First-principles data

| compound | symmetry | system | expt. | method | remark | result |
|---|---|---|---|---|---|---|
| monoclinic Pt2S4SeTaTe | Cm | - | - | vdW-DF3-opt1 | doubtful: it includes the strain energy of another functional's geometry | mixing enthalpy with respect to Cm TaPt2Se5Te and Cm TaPt2S5Te -17.81 meV atom⁻¹ |
| tetragonal GeS4Sc5 | I4/m | - | - | DFT-PBEsol | - | softest optical mode frequency at q = 0 (negative if unstable) 117.8 cm^-1 |
| monoclinic Cu3F4H2O2 | P21/c | V_Cu^0 center (site 2 of 2), 44-atom cell | - | DFT-r2SCAN | not the ground state | average outward displacement of the defect's nearest neighbors 0.221 Å; largest displacement of a host atom 0.456 Å |
| A15 V3Sn | Pm-3n | - | volume 15.23 Å³/atom (diffraction) | DFT-PBEsol | - | volume 14.7 A^3/atom |
| tetragonal Al2S3 | I41md | V_S^0 center (2-fold site), 40-atom cell | undoped Al2S3 (wurtzite): band gap 4.1 eV (298 K) | DFT-HSE06 | - | calculated max. energy gap near EF 3.709 eV; calculated occupied-unoccupied gap 3.709 eV |
| rhombohedral KNbO3 | - | Zr_K center, 1 in 7 | - | DFT-r2SCAN | - | length of lattice vector a 5.685 Å; cell parameter along the c axis 6.971 Å; per-atom volume change ΔV/V0 -0.518 % |
| monoclinic Cl8HfZr | P2 | - | - | DFT (LDA) | doubtful: it includes the strain energy of another functional's geometry | enthalpy of formation -2.03 eV/atom |
| Fr2ScAgCl6 | Fm-3m | (110) surface, 11.0 Å film | - | HISS+SOC | - | calculated band gap 5.25 eV |
| V8Ru | I4/mmm | (101) surface, 11.2 Å film | - | N12 | doubtful: it includes the strain energy of another functional's geometry | surface energy γ 3.03 J/m² |
| Rh4PtAl5 | P4/mmm | - | - | DFT-PBEsol | - | volume 13.4 A^3/atom |
| monoclinic Mo3S4Se2Te2Ti | Cm | - | - | vdW-DF | doubtful: it includes the strain energy of another functional's geometry | mixing enthalpy with respect to Pm Mo2S2SeTe and Pm Ti2S2SeTe 34.13 meV atom⁻¹ |
| tetragonal CuGa2LaMg | I-4m2 | (100) face, 6.4 Å film | - | PET-OMAD-S (machine-learned potential) | - | surface energy γ 1.03 J/m² |
| monoclinic O6Ti2U | C2/m | (110) face, 3.4 Å film | - | DFT-r2SCAN | - | maximum spin magnetic moment on a single atom 1.642 μB |
| In2AlGaSe4 | Pm | - | - | DFT-PBEsol | doubtful | electron effective mass 0.24 m0 |
| monoclinic Sn2Te5 | C2/m | (100) face, 17.5 Å film | - | DFT (LDA) | doubtful: it includes the strain energy of another functional's geometry | surface energy γ 0.19 J/m² |
| cubic CsN4Nb2Rb | F-43m | - | - | HSEsol | - | electron effective mass 0.35 m0 |
| monoclinic Hf2SSe5Sn | Cm | P_Se center (site 3 of 3), 1 in 30 | - | HSE06+D3(BJ) | doubtful: it includes the strain energy of another functional's geometry | substitution energy 2.55 eV |
| orthorhombic Ca2SrZn2 | Cmmm | (100) face, 4.4 Å film | - | r2SCAN+SOC | - | near-Fermi-level density of states (DOS, window half-width ≈ 0.2 eV) 0.847 states/eV per atom |
| tetragonal AsIn4PSb2 | I-42m | Mg_In center, 1 in 16 | - | MACE-MPA-0 (machine-learned potential) | - | substitution energy -0.51 eV |
| tetragonal AgTa8 | I4/mmm | - | - | HISS | - | near-Fermi-level density of states (DOS, window half-width ≈ 0.4 eV) 0.658 states/eV per atom |
| TiMnSb | P4/nmm | (001) surface, 18.1 Å film | - | DFT-PBEsol | - | surface energy γ 0.68 J/m² |
| trigonal MoS4Se2Te2W3 | P3m1 | P_S center (site 4 of 4), 1 in 16 | - | r2SCAN+D3(BJ) | - | length of lattice vector a 3.286 Å; cell parameter along the c axis 25.84 Å; average of the 3 shortest interatomic distances from the doping site 2.438 Å; per-atom volume change ΔV/V0 -0.571 % |
| Ca2Y4HfTiP8 | C2/m | - | - | PET-OMAD-S (machine-learned potential) | - | G_Hill 58.25 GPa; Young's modulus E in the Hill approximation 142.5 GPa; maximum zone-centre phonon frequency ω_max of the modelled cell 342.9 cm^-1; mixing enthalpy with respect to P2/m CaY2HfP4 and P2/m CaY2TiP4 1.894 meV atom⁻¹; ν_VRH 0.223; polycrystalline longitudinal sound velocity 5.976 km/s |
| trigonal BaIO6Rh | P312 | (11-20) face, 10.5 Å film | - | mBEEF | - | calculated smallest valence-to-conduction band gap at the same k-point 1.135 eV |
| tetragonal EuGe2Rh2 | I4/mmm | - | - | HSEsol | - | magnetic moment 1.41 μB/atom |
| tetragonal NbTa4W | P4/mmm | (110) face, 6.9 Å film | - | DFT-HSE06 | - | electron work function 4.86 eV |
| tetragonal F3KLi2 | I4/mmm | - | - | DFT-PBEsol | - | volume 11.5 A^3/atom |
| Mg2C3 | Pnnm | - | - | DD-PBE0 | - | calculated max. energy gap near EF 2.721 eV; calculated occupied-unoccupied gap 2.721 eV |
| Zr5Si4 | P63/mcm | Ge substituting for Si (13-fold site), 1 in 16 | - | vdW-DF-cx | doubtful: it includes the strain energy of another functional's geometry | substitution energy -0.02 eV |
| InGaAl2N4 | P3m1 | - | - | DFT-HSE06 | - | calculated max. energy gap near EF 2.160 eV; calculated occupied-unoccupied gap 2.160 eV |
| Sn2GeTe4 | P-1 | Sb substituting for Sn, 1 in 10 | - | DFT-PBEsol | - | near-Fermi-level density of states (DOS, window half-width ≈ 0.4 eV) 0.376 states/eV per atom |
| orthorhombic FeO4Sb | Cmmm | - | - | DFT-HSE06 | - | magnetic moment 0.83 μB/atom |